First-principles data

formula & symmetry & theory & result & observed \\
\hline
SnTl3Zr12(110) surface & Pmmm, orthorhombic & DFT (r2SCAN) & surface energy 1.73 J/m² & - \\
M-type yttrium tantalate & - & hybrid DFT (HSE06) & theoretical smallest valence-to-conduction band separation at the same k-point 5.91 eV & band gap = 5.0 eV (transmittance) \\
Na3Nb4O12 & P1 & DFT (r2SCAN) & mean atomic volume 12.6 A^3/atom & - \\
B19 RhMo & - & DFT (r2SCAN) & spin polarization of the current (negative for minority spin) 0.00 %; lowest intraband plasma frequency over all polarization directions 6.55 eV; plasma frequency maximized over polarization directions 7.68 eV; resistivity scaling figure of merit ρ_0 × λ 6.4 10⁻¹⁶ Ω m²; ρλ figure of merit along the optimum axis 5.2 10⁻¹⁶ Ω m²; product of bulk resistivity and mean free path along the least favourable axis 7.4 10⁻¹⁶ Ω m² & - \\